Calculated properties

Compound & Space group & System & Functional & Remark & net magnetization [Bohr magnetons per atom] & experiment \\
\hline
HfCo3 & Pm-3m & on the lattice of HfIr3 & GGA-PBEsol & - & 0.69 & unstrained HfCo3 (C15, Fd-3m): saturation moment per atom = 0.09 μB \\
L12 FePd3 & Pm-3m & - & r²SCAN+rVV10 & - & 1.10 & saturation moment per atom = 0.975 μB (Cu3Au type (L1_2)) \\
titanium cobalt germanide TiCo2Ge & #225 & ε_biax = -1% in the (110) plane & SCAN & - & 0.50 & TiCo2Ge (Fm-3m): net moment = 0.497 μB/atom (roughly, at 2 K, by SQUID magnetometry, on a polycrystal) \\
Ta-Ru-Co-Mg compound TaRuCoMg & #216 & constrained to the TaRuCoZn lattice & GGA-PBEsol & - & 0.00 & - \\
Fr2MoAuI6 & Fm-3m & - & mBJ & - & 0.30 & - \\
NaBaAgVSe4 & #82 & - & vdW-DF-cx & - & 0.12 & - \\
Nd-Ni-In compound NdNi4In & #216 & - & GGA-PBEsol & - & 0.46 & - \\
Ba2V2Se2OF2 & #139 & uniaxial strain ∥ [100]: -0.75% & r²SCAN & not the ground state; doubtful: two programs disagree under PBEsol & 0.67 & - \\
rutile VO2 & - & - & vdW-DF-cx & - & 0.32 & - \\
manganese tungsten boride MnWB4 & #71 & - & PBEsol+SOC & - & 0.45 & - \\
VRuPtAu & Pmmm & -1.5% biaxial strain in the (100) plane & r²SCAN+D3(BJ)-ATM & doubtful & 0.08 & - \\
L10 CoPt & #123 & - & HSE & - & 1.28 & net moment = 1.2 μB/atom \\
Ta-W-Co compound TaWCo4 & #65 & - & AM05 & - & 0.32 & - \\
NiCo5 & P2/m & - & r²SCAN+rVV10 & - & 1.64 & - \\
MnGa & Pm-3m & - & LDA & - & 0.84 & - \\
isoferroplatinum (FePt3) & - & +3% [110] uniaxial strain, lateral dimensions fixed & HSE & not the ground state & 1.33 & unstrained FePt3 (disordered, Fm-3m): saturation moment per atom = 1 μB (disordered by plastic deformation, 24.9 at.% Fe) \\
Sr-Ni-Mn-Zn compound SrNiMnZn & #160 & - & LDA & - & 0.74 & - \\
CoNiCu10 & C2/m & - & optB88-vdW & - & 0.10 & - \\
Co-Pt-Ni compound CoPt2Ni & #10 & ε_biax = +2.4% in the (001) plane & r²SCAN & - & 0.84 & - \\
Li2MnSnSe4 & I-4 & -3% biaxial strain in the (001) plane & BLYP & - & 0.00 & - \\
Mg-Er compound Mg2Er & #141 & - & GGA-PBEsol & - & 0.80 & - \\
Pt-Pd-Ni compound PtPdNi4 & #216 & - & HSE & doubtful & 0.58 & - \\
MgFe2O3 & C2/m & - & optB88-vdW & not the ground state & 0.00 & - \\
sodium terbium oxide NaTbO2 & #141 & ε_biax = +0.5% in the (001) plane & GGA-PBEsol & - & 1.50 & - \\